Benchmark for alpha-Be3N2

### Density
| source | value | notes |
|---|---|---|
| r²SCAN+rVV10 | 2.75 g/cm³ | calculated |
| HSE06 hybrid DFT | 2.76 g/cm³ | calculated |
| r2SCAN meta-GGA | 2.74 g/cm³ | calculated |
| lab | 2.71 g/cm³ | cubic |
| lab | 2.709 g/cm³ | α, pycnometric |
| lab | 2.7 g/cm³ | 298 K |

### Formation energy
| source | value | notes |
|---|---|---|
| r2SCAN meta-GGA | -1.219 eV/atom | calculated |
| r²SCAN+rVV10 | -1.261 eV/atom | calculated |
| HSE06 hybrid DFT | -1.155 eV/atom | calculated |
| the RPA on formation and cohesion (on r²SCAN's orbitals) | -1.22 eV/atom | calculated |
| lab | -569 kJ/mol, or -1.18 eV/atom | formation enthalpy, 298 K |
| lab | -589.5 kJ/mol, or -1.222 eV/atom | formation enthalpy, 298 K, Kubaschewski thermochemical tables |

### Volume
| source | value | notes |
|---|---|---|
| HSE06 hybrid DFT | 6.62 Å³/atom | calculated |
| r²SCAN+rVV10 | 6.66 Å³/atom | calculated |
| r2SCAN meta-GGA | 6.68 Å³/atom | calculated |
| lab | 6.75 Å³/atom | diffraction |